{"compound": "BAl2InN3P", "space_group": "Amm2", "method": "r2SCAN+rVV10", "average volume per atom [Å3/atom]": 12.2}
{"compound": "rhombohedral LaFeO3", "space_group": "R-3c", "experimental value": "LaFeO3 (perovskite, Pnma): density = 6.631 g/cm³ (from unit-cell volume)", "method": "r²SCAN", "lattice constant a [Å]": 5.611, "lattice constant c [Å]": 13.44, "crystallographic density D_x [g/cm^3]": 6.599, "average nearest-neighbour interatomic distance [Å]": 2.088, "shortest Fe–neighbor distance in the first coordination shell [Å]": 2.011, "longest Fe bond length in the first coordination shell [Å]": 2.011}
{"compound": "Ga4InP2Sb3", "space_group": "I-4m2", "method": "HLE16", "remark": "doubtful: the gap is so narrow that the bands may be inverted", "m_h* (harmonic average over directions) [m₀]": 0.064}
{"compound": "lanthanum aluminum germanide", "space_group": "I41md", "method": "r²SCAN", "E_f [eV atom⁻¹]": -0.81}
{"compound": "Hf2TiZrN4", "space_group": "P2/m", "method": "HSE06", "electronic density of states near the Fermi level (within about 0.2 eV) [states/eV per atom]": 0.320}
{"compound": "rubidium bisulfide", "space_group": "P21/m", "method": "PBEsol", "theoretical band gap E_g [eV]": 3.04}
{"compound": "SrInAlTe4 (strontium indium aluminum telluride)", "space_group": "P4/nbm", "method": "r2SCAN+D3(BJ)-ATM", "effective mass of electrons [m₀]": 0.24}
{"compound": "Sr2Ag3In", "space_group": "Cm", "method": "PBEsol", "E_f [eV atom⁻¹]": -0.32}
{"compound": "Ga2InBP4", "space_group": "R3m", "system": "under biaxial strain of -0.5% in the (0001) plane", "method": "PET-OMat-S (machine-learned potential)", "average volume per atom [Å3/atom]": 19.6}
{"compound": "Zn6S5Te", "space_group": "Cm", "system": "-1% axial strain in the [010] direction", "method": "r2SCAN+D4", "theoretical band gap E_g [eV]": 1.30}
{"compound": "Sc-Pd-Ag-Zn compound ScPdAgZn", "space_group": "F-43m", "method": "PBEsol", "lowest zone-center optical phonon frequency (negative if imaginary) [cm⁻¹]": 98.32}
{"compound": "PdPtGe (palladium platinum germanide)", "space_group": "F-43m", "method": "PBEsol", "E_f [eV atom⁻¹]": -0.43}
{"compound": "Te2AsPI2", "space_group": "Pm", "method": "r2SCAN+D3(BJ)", "theoretical band gap E_g [eV]": 0.99}
{"compound": "NaBe4As3 (sodium beryllium arsenide)", "space_group": "P4/mmm", "method": "HSE06", "theoretical band gap E_g [eV]": 0.77}
{"compound": "Ba4CoCuO6 (barium cobalt copper oxide)", "space_group": "C2/m", "method": "mTASK", "magnetic moment per atom [Bohr magnetons per atom]": 0.33}
{"compound": "Sc3AlC (scandium aluminum carbide)", "space_group": "Cmmm", "method": "r²SCAN", "electronic density of states near the Fermi level (within about 0.2 eV) [states/eV per atom]": 0.549}
{"compound": "MgPtPdSi (magnesium platinum palladium silicide)", "space_group": "Pmmm", "method": "HSE06", "remark": "doubtful: it includes the strain energy of another functional's geometry", "E_f [eV atom⁻¹]": -0.75}
{"compound": "Mo3TiCN3", "space_group": "P3m1", "method": "HSE06", "remark": "doubtful: it includes the strain energy of another functional's geometry", "E_f [eV atom⁻¹]": -0.63}
{"compound": "K2LiInBr2Cl4", "space_group": "P1", "method": "r²SCAN", "remark": "without LO-TO splitting", "highest Γ-point phonon frequency [cm⁻¹]": 269}
{"compound": "ZrTa2C", "space_group": "Cmmm", "system": "-1% biaxial strain in the (001) plane", "method": "optPBE-vdW", "electronic density of states near the Fermi level (within about 0.2 eV) [states/eV per atom]": 0.523, "mean magnitude of the group velocity on the Fermi surface [10⁵ m/s]": 3.753, "strain-induced change in total energy [meV atom⁻¹]": 4.493, "average in-plane stress (σ_xx + σ_yy)/2 (tensile > 0) [GPa]": -4.311}
{"compound": "MnMg3Se4 (manganese magnesium selenide)", "space_group": "P-42m", "method": "HSE06", "theoretical band gap E_g [eV]": 3.36}
{"compound": "Ca3AuN (calcium gold nitride)", "space_group": "Pm-3m", "system": "-2.4% axial strain in the [001] direction", "experimental value": "unstrained Ca3AuN (Pm-3m): volume = 22.42 Å³/atom (diffraction)", "method": "optB88-vdW", "average volume per atom [Å3/atom]": 21.7}
{"compound": "Ba4SiGeTe4Se4", "space_group": "Pm", "method": "PBEsol", "lowest zone-center optical phonon frequency (negative if imaginary) [cm⁻¹]": -45.78}
{"compound": "hcp iridium", "system": "under biaxial strain of +1.2% in the (11-20) plane", "method": "PBEsol", "electronic density of states near the Fermi level (within about 0.2 eV) [states/eV per atom]": 1.183, "mean magnitude of the group velocity on the Fermi surface [10⁵ m/s]": 5.327, "strain-induced change in total energy [meV atom⁻¹]": 9.134, "average in-plane stress (σ_xx + σ_yy)/2 (tensile > 0) [GPa]": 8.437}